{"formula": "As₂S₃", "sg": "P2₁/c, monoclinic", "case": "atomically thin sheet, 1 layer", "xc": "HSE06@PBE", "computed smallest direct gap [eV]": 3.134, "experimental value": "bulk As2S3 (phase not stated): smallest direct gap 2.8 eV (single crystal, absorption)"}
{"formula": "HfSiO4", "sg": "Cmmm", "case": "(010) surface, 6.5 Å film", "xc": "HSE06@PBE", "computed smallest direct gap [eV]": 3.947}
{"formula": "In₂AlSb₃ (112̄0) surface", "sg": "P3m1, trigonal", "case": "9.1 Å film", "xc": "PBEsol", "computed smallest direct gap [eV]": 1.041}
{"formula": "Ga₂SeS", "sg": "R3m, rhombohedral", "xc": "GLLB-SC", "computed smallest direct gap [eV]": 1.977}
{"formula": "romarchite (SnO)", "xc": "LDA", "computed smallest direct gap [eV]": 1.972, "experimental value": "smallest direct gap 2.5 eV"}
{"formula": "In₃GaSe₄", "sg": "Pm, monoclinic", "xc": "HSE06", "computed smallest direct gap [eV]": 1.119}
{"formula": "CsLaNF", "sg": "R3m, rhombohedral", "xc": "PBE+D3(BJ)", "computed smallest direct gap [eV]": 1.544}
{"formula": "PbSnO₂", "sg": "P4mm, tetragonal", "case": "atomically thin sheet, 2 layers", "xc": "HSE06@PBE", "computed smallest direct gap [eV]": 2.094}
{"formula": "chalcopyrite AgGaSe₂ (110) surface", "case": "8.6 Å film", "xc": "HSE06@PBE", "computed smallest direct gap [eV]": 2.214, "experimental value": "bulk AgGaSe2 (chalcopyrite, I-42d): band gap 1.8 eV (298 K)"}
{"formula": "corundum-type In₂O₃ (0001) surface", "sg": "R3̄c, rhombohedral", "case": "9.8 Å film", "xc": "PBE0@PBE", "computed smallest direct gap [eV]": 3.391, "experimental value": "bulk In2O3 (Ia-3): optical gap 3.7 eV (roughly, the onset of strong absorption, above a weak onset, at an unstated temperature)"}
{"formula": "GeI₂", "sg": "R3̄m, rhombohedral", "xc": "GLLB-SC", "computed smallest direct gap [eV]": 3.092, "experimental value": "GeI2 (P-3m1): band gap 2.59 eV (optical measurement)"}
{"formula": "2H β-GaSe", "case": "atomically thin sheet, 1 layer", "xc": "PBE+D3(BJ)", "computed smallest direct gap [eV]": 2.151, "experimental value": "bulk GaSe (P63/mmc): smallest direct gap 1.97 eV (powder, diffuse reflectance)"}
{"formula": "In₂SeS", "sg": "R3m, rhombohedral", "case": "atomically thin sheet, 2 layers", "xc": "HSE06@PBE", "computed smallest direct gap [eV]": 1.908}
{"formula": "Si₂GeSn (100) surface", "sg": "Pmma, orthorhombic", "case": "4.0 Å film, hydrogen-capped", "xc": "PBE", "computed smallest direct gap [eV]": 1.238}
{"formula": "PbZnPF", "sg": "P4/nmm", "case": "(100) surface, 4.0 Å film", "xc": "HSE06@PBE", "computed smallest direct gap [eV]": 2.251}
{"formula": "ZnGeN₂", "sg": "R3m, rhombohedral", "xc": "HSE06", "computed smallest direct gap [eV]": 0.272, "experimental value": "ZnGeN2 (Pna21): band gap 3.42 eV (powder)"}